hybrid DFT (HSE06) predicts that monoclinic Zn3W2O9 [P21/m, #11] has an optical permittivity ε_opt of 3.04, a frequency of the lowest-lying optic mode at the zone centre of 21 cm-1 and a maximum phonon frequency ω_max at Γ (with NAC) of 1046 cm-1.

hybrid DFT (HSE06) predicts that tetragonal Cs2CdSnTe4 [I-42m, #121] has a computed direct gap Eg^dir of 2.09 eV and a computed Eg^SOC of 1.31 eV.

DFT (r2SCAN) predicts that monoclinic Bi14O20(SO4) [Cm, #8] has a net spin moment of 0.0 Bohr magnetons per atom.

DFT (r2SCAN) gives K2PtAs2 [Cmcm] a volume of 28 A^3/atom.

r2SCAN+rVV10 predicts that trigonal ordered In2Se0.5S2.5 [P3m1, #156] (remark: no self-trapped carrier was found) has a self-trapping energy for holes of 0.00 eV.

DFT (r2SCAN) gives orthorhombic TiCu2 [Cmcm, #63] (nonmagnetic calculation) a ΔEf of -0.1 eV atom⁻¹.

DFT (r2SCAN) gives orthorhombic Nb3B3C (0 1 0) [Cmcm, #63] (remark: on the Nb side of (010), O nearest to Nb, H to B) a dissociation barrier of adsorbed H2O (r2SCAN) of 0.09 eV and a r2SCAN transition-state energy for H2O dissociation of -0.753 eV.

Experimentally, GaSe (phase not stated) has an electron affinity of 3.35 eV and an ionisation energy of 5.4 eV. r2SCAN+rVV10 gives the (0001) surface of beta-GaSe [P63/mmc] an E_vac − E_CBM (semilocal DFT) of 3.85 eV and a semilocal IP of 5.13 eV.

Experimentally, Zn2SnO4 (Fd-3m) has an ionisation energy of 7.94 eV and an electron affinity of 4.1 eV. band alignment in G0W0 (on r2SCAN's bands) gives the (3-1-21) surface of rhombohedral zinc orthostannate (Zn2SnO4) [R-3, #148] (remark: a learned potential puts a cut that couldn't be used 0.08 J/m² lower) a quasiparticle ionisation energy (IE) from G_0W_0 of 7.85 eV and a G0W0 electron affinity of the most stable surface of 4.41 eV.

DFT (r2SCAN) predicts that cubic NiAlSi [F-43m, #216] has a density of 4.59 g cm⁻³, an energy relative to competing phases of -9 meV per atom, a cohesive energy per atom of 4.83 eV atom⁻¹ and a DOS at EF of 0.33 per eV per atom.

DFT (r2SCAN) gives Hf2CS MAX phase (0001) an adsorption energy E_ads of H at the r2SCAN level of -1.395 eV.

r2SCAN+rVV10 predicts that monoclinic ordered CaSnAs1.5P0.5 (1 1 1) [C2, #5] (remark: may be polar) has a surface energy per unit area of 0.8 J m-2.

DFT (r2SCAN) gives orthorhombic Ti3VC2 [Imma, #74] a bulk modulus B0 of 199 GPa.

Measurements on Sr2NiWO6 (I4/m) find an ordered moment of 1.9 μB (tetragonal B-site ordered double perovskite, for Ni, 1.5 K, neutron powder diffraction). r2SCAN+U+rVV10 gives tetragonal strontium nickel tungstate (Sr2NiWO6) [I4/m, #87] a highest magnetic moment on any atom of 1.71 μ_B, a magnetization of 0.00 T and a min(E_non-FM) − EFM of -14 meV per magnetic atom.

DFT (r2SCAN) gives Nb2AlB6 [P6/mmm] a bulk modulus B0 of 247 GPa.

When Er2Si2O7 (C2/m) is measured, the density is 5.81 g/cm³ (type C (monoclinic), powder, X-ray density). DFT (r2SCAN) gives Er2Si2O7 [C2/m] a density of 5.97 g cm⁻³ and an energy relative to competing phases of -24 meV per atom.